When Hg₃SbO₂F₆ (space group R-3m, rhombohedral) is calculated with r2SCAN+rVV10, the minimum plasma energy over polarizations is 1.56 eV, the solar-weighted absorptance of a planar surface is 71 %, the localized surface plasmon resonance quality factor −ε1/ε2 at 633 nm is 0.00 and the spectral reflectance at 633 nm is 4 %. When Ba₃Cd₂₆P₆ (space group P4/mmm, tetragonal) is calculated with a learned potential, on a structure that the potential relaxed and DFT didn't, the V_MLIP (MLIP-relaxed geometry, not DFT-relaxed) is 22.37 Å3/atom, the formation energy from a machine-learning potential on its own relaxed structure without DFT relaxation is -0.240 eV atom⁻¹ and the ML-potential decomposition energy (negative if stable, structure relaxed by the potential and not by DFT) is 68 meV atom⁻¹. We ran r2SCAN on LiRh₂As (space group Fm-3m, cubic) and found that its electrical resistivity at 300 K is 16.8 μΩ cm. We ran rev-vdW-DF2 on Li₂CdF₄ (space group C2/m, monoclinic) and found that its mean atomic volume is 13.4 Å3/atom. We ran PBEsol on Zr2Nb3Al (space group R-3m) and found that its mean atomic volume is 19.0 Å3/atom. When RbNaZn₃O₄ (space group Cm, monoclinic) is calculated with r2SCAN, the calculated bandgap energy is 1.79 eV. We ran HSE06 on KCd4As3 (space group P4/mmm) and found that its calculated bandgap energy is 0.51 eV. When Nd₃AgSiSe₇ (space group P6₃, hexagonal) is calculated with r2SCAN+rVV10 (remark: without LO-TO splitting), the highest phonon wavenumber at q = 0 (without LO–TO splitting) is 448 cm-1. When Sr₂PdH₅ (space group I4mm, tetragonal) is calculated with r2SCAN, the formation energy from the elements is -0.53 eV atom⁻¹. We ran r2SCAN, of the electrons alone, at long wavelengths on CsBiPtO₃ (space group C2/m, monoclinic) and found that its refr. index is 2.022 and its birefringence δ is 0.360. When TaNbB₄ (space group Pmmm, orthorhombic) is calculated with r2SCAN, the mean atomic volume is 9.2 Å3/atom. We ran r2SCAN on LuZnSi (space group P-6m2, hexagonal) and found that its line resistivity at 8 nm linewidth and 300 K (square cross-section, r2SCAN) is 30.4 μΩ cm. We ran phonons alone in r2SCAN, at 300 K on Os2AlSi (space group Fm-3m) and found that its electron mean free path λ at 300 K (r2SCAN) is 11.5 nm. When VSbO₄ (vanadium antimonate) (space group Cc, monoclinic) is calculated with r2SCAN, of the electrons alone, at long wavelengths, the birefringence δ is 0.441 and the refr. index is 2.632. We ran isotropic Eliashberg theory in r2SCAN on Li₅Tl₂ (space group R-3m, rhombohedral) and found that its r2SCAN superconducting transition temperature from isotropic Eliashberg theory is 1.3 K. We ran r2SCAN, for the best-conducting or the mean polarisation on Li₂Sr₂Hg (space group I4/mmm, tetragonal) and found that its lowest plasmon energy for the electric field along the most conductive direction or averaged over directions is 6.79 eV. When Hg₂Ta₂O₇ (space group Fd-3m, cubic) is calculated with r2SCAN+rVV10, the mean atomic volume is 13.0 Å3/atom. We ran vdW-DF3-opt2 on antifluorite Li2Se (space group Fm-3m) and found that its calculated direct band gap is 3.41 eV. When Sc6Ni7Al16 (space group Fm-3m) is calculated with r2SCAN, the mean atomic volume is 15.0 Å3/atom. When Ba₃In₂O₆ (space group I4/mmm, tetragonal) is calculated with HSE06, the mean atomic volume is 17.3 Å3/atom. As measured, it has a volume of 17.29 Å³/atom (diffraction). When PdSn₂S₂ (space group R-3, rhombohedral) is calculated with r2SCAN+rVV10, the formation energy from the elements is -0.42 eV atom⁻¹. When KCa₄As₃ (space group P4/mmm, tetragonal) is calculated with r2SCAN+rVV10, the min. optical phonon freq. is -40 cm-1 and the highest zone-centre phonon wavenumber with the longitudinal-optical (LO) correction is 270 cm-1. When orthorhombic distrontium silicide (space group Pnma, orthorhombic) is calculated with r2SCAN+rVV10, the theoretical density is 3.42 g/cm³, the energy above the convex hull of competing phases is -37 meV atom⁻¹ and the cohesive energy per atom is 3.38 eV atom⁻¹. When TlAg3Se2 (space group C2/m) is calculated with r2SCAN+rVV10, the mean atomic volume is 23.2 Å3/atom.